Computed values

Formula & Space group & Case & Method & Remark & Result & measured \\
\hline
LiGaTe2 & R3m & (11-20) surface, 6.5 Å film & PBEsol & - & ⟨dNN⟩ 2.562 Å; slab thickness d between the centres of the outermost atoms 5.216 Å; shortest interatomic contact 2.464 Å & - \\
InAlO3 & C2/m, #12 & - & PBEsol & - & ΔEf -2.29 eV per atom & - \\
Ga5PAs4 & Cm, #8 & As-site Si (site 1 of 4), substituted fraction x = 1/20 & r2SCAN+D3(BJ)-ATM & - & calculated largest energy gap near the Fermi level 1.317 eV; calculated highest occupied to lowest unoccupied eigenvalue gap 0.000 eV & undoped Ga5PAs4 (alloy, F-43m): band gap = 1.62 eV (300 K) \\
Hf3W3Mo2N8 & Pm & - & PET-OMat-S (machine-learned potential) & - & speed of sound (shear waves, polycrystal) 3.784 km s⁻¹; elastic-constant Debye temperature TD 565.7 K & - \\
Si2N2O & Imm2, #44 & - & B3LYP & - & calculated bandgap energy 6.53 eV & - \\
ZrTe2 & P-3m1 & sheet, 2 layers & optB88-vdW & - & electron work function 5.11 eV & - \\
Ti4Al2CN & P-3m1, #164 & - & PET-OMat-S (machine-learned potential) & - & atomic volume 13.6 Å³/atom & - \\
Sn2S3Se & Cm, #8 & - & LDA & doubtful & harmonic mean of the directional hole effective masses 0.897 m_e & - \\
Ge2SSe & P21/m, #11 & two-dimensional (2D) nanosheet, 2 ML & rev-vdW-DF2 & - & ionization potential (IP) 4.84 eV & Ge2SSe (alloy, Pnma): ionisation energy = 5.6 eV (XPS) \\
CsCl-type LaZn & - & - & r²SCAN & - & N(E) within ~0.2 eV of EF 1.012 states/eV per atom; avg. Fermi velocity vF 4.069 10⁵ m/s & - \\
In2AlN3 (100) & Cmc21, #36 & 15.3 Å thick & HSE06@PBE & - & calculated minimum direct energy gap 1.929 eV & - \\
GeSi2N4 & P21/m & (010) surface, 7.5 Å film & HSE06@PBE & - & conduction band minimum below the vacuum level 4.53 eV & - \\